Calculations on Ag3Al4 (No. 166) with vdW-DF2 (remark: doubtful: the k-mesh, or the interpolation on it, may be too coarse) yield a density of states N(E) averaged over approximately EF ± 0.2 eV of 0.334 states/eV per atom.
Calculations on Hg2O8Pd2Pt (No. 12) with HSE06 yield an E_onset (α = 10 μm⁻¹) of 2.633 eV, a spectral reflectance at 589 nm of 26.07 %, a n(589 nm) of 3.087, an optical constant k at λ = 589 nm of 0.000, a n(193 nm) of 1.728 and an optical constant k at λ = 193 nm of 2.084.
Calculations on TiSeS4 (P2/m) (on the lattice of ZrSeS4) with PBEsol+DMFT yield a max. long-lived d moment (PM state) of 0.017 Bohr magnetons and an instantaneous d-shell moment (maximum over sites) of 1.440 Bohr magnetons.
Calculations on Mn5Fe6Si (Immm) with PBEsol yield a magnetic moment of 1.23 μ_B/atom.
Calculations on Co2Ir3Mo (No. 12) with HSE06 (remark: doubtful) yield a cell volume per atom of 13.7 Å3/atom.
Calculations on CFe4Ga4 (No. 139) with PBEsol yield a density of states N(E) averaged over approximately EF ± 0.2 eV of 1.014 states/eV per atom, a spin polarisation in the vicinity of the Fermi level of -52.61 % and a largest local magnetic moment (spin contribution) of 1.631 Bohr magnetons.
Calculations on Al3O12Sc3W (No. 146) with OFR2 (remark: doubtful) yield a conduction-band effective mass of 5.29 m₀.
With r²SCAN, we obtain for SrCu2O2 (I41/amd) (-1.5% biaxial strain in the (100) plane) a c-axis lattice parameter of 9.695 Å, a crystal density of 5.667 g/cm³, a mean nearest-neighbour distance of 1.946 Å, a shortest O–neighbor distance in the first coordination shell of 1.827 Å, a longest O bond length in the first coordination shell of 1.837 Å and a strain perpendicular to the (100) plane of 1.676 %. Experiment gives unstrained SrCu2O2 (I41/amd) a = 5.48, c = 9.82 Å and a density of 5.54 g/cm³ (single crystal, X-ray density, X-ray diffraction).
Calculations on CoPS (No. 29) with PBEsol yield an E_onset (α = 10 μm⁻¹) of 1.687 eV, a spectral reflectance at 589 nm of 56.85 %, a n(589 nm) of 6.364, a n(193 nm) of 1.441 and an optical constant k at λ = 193 nm of 2.239.
Calculations on Ba2IrO6Zn (No. 225) with PBEsol yield a lowest zone-centre optic mode frequency (negative when imaginary) of 96.85 cm^-1.
Calculations on rhombohedral AlLaO3 (No. 167) with PBEsol+D3 yield a cell volume per atom of 10.7 Å3/atom. Experiment gives it a volume of 10.85 Å³/atom (diffraction).
Calculations on GeO6PbSe (No. 149) (uniaxial strain ε = +0.75% along [0001]) with r²SCAN yield a computed bandgap of 2.25 eV.